First-principles data

crystal	symmetry	case	functional	remark	result	measured
calcium lanthanum ruthenium oxide Ca2LaRuO6	R-3	-	PBEsol	not the ground state	density 5.010 g/cm³; mean distance to the nearest neighbour 2.073 Å; lattice constant a 5.882 Å; lattice constant c 13.81 Å; mean distance from the Ca site to its 9 nearest neighbours 2.693 Å	-
Hf4Ti3N7	R-3m	+3% uniaxial strain along [0001]	MACE-MPA-0 (machine-learned potential)	-	volume 10.9 Å³ per atom	-
GaAl2P2As	Imm2	sheared by +1.5% between the [001] and [100] axes	GFN1-xTB (tight binding)	without LO-TO splitting	highest zone-center phonon frequency 397 cm⁻¹	-
intermetallic LuVHg	Fmm2	biaxially strained by -2% in the (010) plane	PBE	-	largest spin moment on one atom 2.536 μB	-
TaTiS3Te	P3m1	P = 0.5 GPa	PBE	-	density of states within about 0.2 eV of the Fermi level 0.524 states/eV per atom	-
hafnium selenide HfSe2	P6_3/mmc	-	LDA	-	volume 23.2 Å³ per atom	-
zinc-blende AlP	F-43m	sheared by +1.12% between the [110] and [001] axes	r²SCAN	without LO-TO splitting	highest zone-center phonon frequency 441 cm⁻¹	unstrained AlP (F-43m): zone-centre TO phonon 54.6 meV, or 440 cm⁻¹ (300 K)
sodium silver chloride NaAgCl2	P3m1	-	PBE	-	mean electron effective mass 0.40 electron masses	-
Ge4Si	Imma	+3% biaxial strain in the (001) plane	PBEsol	-	lattice constant a 4.098 Å; lattice constant b 4.100 Å; lattice constant c 27.32 Å; density 4.611 g/cm³; mean distance to the nearest neighbour 2.456 Å; shortest distance from Si to its first shell of neighbours 2.411 Å	-
palladium nickel silicide PdNi3Si4	Pm	biaxially strained by +0.75% in the (001) plane	PBEsol	-	longest distance from Pd to its first shell of neighbours 2.751 Å; strain normal to the (001) plane -0.709 %	-
tin silicide Sn3Si7	Imm2	-	GFN1-xTB (tight binding)	without LO-TO splitting	highest zone-center phonon frequency 479 cm⁻¹	-
γ-GaSe	R3m	biaxially strained by -1.6% in the (0001) plane	SevenNet-0+D3(BJ) (machine-learned potential)	-	volume 24.2 Å³ per atom	unstrained GaSe (P63/mmc): volume 24.24 Å³/atom (diffraction)
Sc4SiO8	C2/m	at 1.5 GPa	PBEsol	-	hole mass (harmonic mean over directions) 1.863 m_e	-
rock-salt InAs	-	-	RPBE	-	bulk modulus 57 GPa	bulk modulus 40.6 GPa (6-coordinate, high-pressure phase)
w-BN	P6_3mc	biaxially strained by +1% in the (11-20) plane	non-SCC DFTB (tight binding)	-	energy relative to the unstrained cell 2.768 meV/atom; mean in-plane stress, positive in tension 6.786 GPa	-
magnesium mercury zinc selenide Mg3Hg2ZnSe6	P3m1	-	PET-OMAD-S (machine-learned potential)	-	formation energy -0.77 eV per atom	-
Mg3Cd3S5Se	P3m1	-	PBEsol	-	density 4.715 g/cm³; mean distance to the nearest neighbour 2.649 Å; lattice constant a 3.777 Å; lattice constant c 18.51 Å; mean distance from the Cd site to its 6 nearest neighbours 2.709 Å	-
Ga2Al2P3Sb	Pm	-	LDA	-	hole mass (harmonic mean over directions) 0.302 m_e; shear modulus (Hill average) 46.48 GPa; Young's modulus (Hill average) 116.6 GPa; Poisson's ratio (Hill average) 0.254; Vickers hardness (empirical estimate) 7.018 GPa	-
Ga4PAs2Sb	Pmm2	-	HSE06	-	theoretical band gap 1.02 eV	-
tantalum tungsten carbide Ta3WC4	C2/c	uniaxial [100] strain of +0.8%	LDA	-	theoretical band gap 0.00 eV	-
Al2CS	R3m	+2% uniaxial strain along [11-20], other dimensions held	PBE	-	theoretical smallest direct gap 1.769 eV	-
nickel iron oxide NiFe3O6	R3	-	PW91	-	net magnetic moment 0.54 μB per atom	-
intermetallic RuCoAl2	P4/mmm	-	vdW-DF-C09	-	theoretical band gap 0.00 eV	-
hafnium zirconium niobium nitride Hf3ZrNb2N6	P3m1	biaxially strained by -3% in the (0001) plane	PET-MAD-S 1.6 (machine-learned potential)	-	energy relative to the unstrained cell 18.29 meV/atom; mean in-plane stress, positive in tension -8.251 GPa	-